Simulation summary

ScZr2C3 (space group I4/mmm); BLYP; mean atomic volume 13.5 Å³/atom
MgCu2O4 (magnesium copper oxide) (space group I4_1/a, tetragonal), at 1.5 gigapascals; GGA-PBE; electron band mass 2.28 m₀
NaLiO (sodium lithium oxide) (space group P6_3/mmc, hexagonal); GGA-PBEsol; harmonic mean of the directional hole effective masses 1.448 m₀
Au4P3Pb2Sb (space group Cm, monoclinic), uniaxially strained by +2% along [100], zero transverse strain; PET-MAD-S 1.6 (machine-learned potential); strain energy 4.081 meV atom⁻¹; applied uniaxial stress (σ > 0 for tension) 2.723 GPa
Al2PSb (space group P3m1, trigonal), -2% strain applied along the [11-20] axis; HSE06@PBE; calculated smallest direct gap 0.797 eV
YScGa4N6 (yttrium scandium gallium nitride) (space group Cm, monoclinic), +2.4% isotropic strain within the (001) plane; HSE06 hybrid DFT; calculated E_gap 3.35 eV
BNi6Si2 (space group P-62m, hexagonal), +1% (0001) biaxial strain, out-of-plane dimension fixed; SevenNet-0 (machine-learned potential); strain energy 2.704 meV atom⁻¹; half-trace of the in-plane stress tensor (compression negative) 4.128 GPa
WMoN2 (tungsten molybdenum nitride) (space group P3m1, trigonal), +1% isotropic strain within the (0001) plane; GGA-PBE; mean atomic volume 10.3 Å³/atom
BiGeS4Sb (space group I-4m2, tetragonal); PET-OMat-S (machine-learned potential); E_f -0.17 eV per atom
CdZnO2 (cadmium zinc oxide) (space group R3m, rhombohedral), +3% isotropic strain within the (10-10) plane; DFT-LDA; softest optical mode frequency at q = 0 (negative if unstable) 60.01 cm-1
Ba2SrTi3O9 (barium strontium titanium oxide) (space group P4/mmm, tetragonal); GGA-PBE; E_f -3.11 eV per atom
HfCo2Al2 intermetallic (space group Pbcm, orthorhombic); GGA-PBE; E_f -0.50 eV per atom
KNaBeF4 (potassium sodium beryllium fluoride) (space group P6_3, hexagonal); GGA-PBEsol; electron band mass 0.64 m₀
CoPdCu intermetallic (space group P-3m1, trigonal); EAM (force field); softest optical mode frequency at q = 0 (negative if unstable) 45.39 cm-1
zinc-blende InAs (space group F-43m), +1.5% uniaxial strain along [111], other dimensions held; GFN1-xTB (tight binding); strain energy 1.524 meV atom⁻¹; applied uniaxial stress (σ > 0 for tension) 1.162 GPa
cubic NTa; WC; density of electronic states g(E) within roughly 0.4 eV on either side of the Fermi level 0.399 states/eV per atom
GdNi9As5 (gadolinium nickel arsenide) (space group P6_3/mmc, hexagonal); PBE+U; maximum site-projected spin moment 6.940 μ_B
Ti2AgIn intermetallic (space group P4mm, tetragonal), uniaxially strained by +2% along [100], zero transverse strain; r²SCAN+rVV10; density of electronic states g(E) within roughly 0.2 eV on either side of the Fermi level 0.921 states/eV per atom; mean magnitude of the group velocity on the Fermi surface 2.776 10⁵ m/s
BiSb (space group R3m); vdW-DF-C09; softest optical mode frequency at q = 0 (negative if unstable) 84.48 cm-1
CuPt-ordered AlAs2Ga, +1.5% strain applied along the [0001] axis; GGA-PBEsol (remark: without LO-TO splitting); highest optical phonon frequency at Γ 352 cm-1
NbAs (niobium arsenide) (space group P6_3/mmc, hexagonal); GGA-PBE; mean atomic volume 18.0 Å³/atom [expt.: NbAs (I41md): volume 17.39 Å³/atom (diffraction)]
AuBiCr2O6 (space group R3); r2SCAN meta-GGA; calculated Eg sampled on the k-grid (possibly larger than the full-zone gap, set to 0 when less than 0.1 eV) 0.28 eV
PtNi2 intermetallic (space group I4/mmm, tetragonal), -0.8% strain applied along the [110] axis; GGA-PBE; density of electronic states g(E) within roughly 0.2 eV on either side of the Fermi level 1.576 states/eV per atom; mean magnitude of the group velocity on the Fermi surface 2.848 10⁵ m/s; spin polarization near the Fermi level -70.63 %; maximum site-projected spin moment 0.708 μ_B; strain energy 0.489 meV atom⁻¹; applied uniaxial stress (σ > 0 for tension) -1.365 GPa
C8Si7Sn (space group R3m, rhombohedral), +2% strain applied along the [11-20] axis; PET-OMAD-S (machine-learned potential); mean atomic volume 11.1 Å³/atom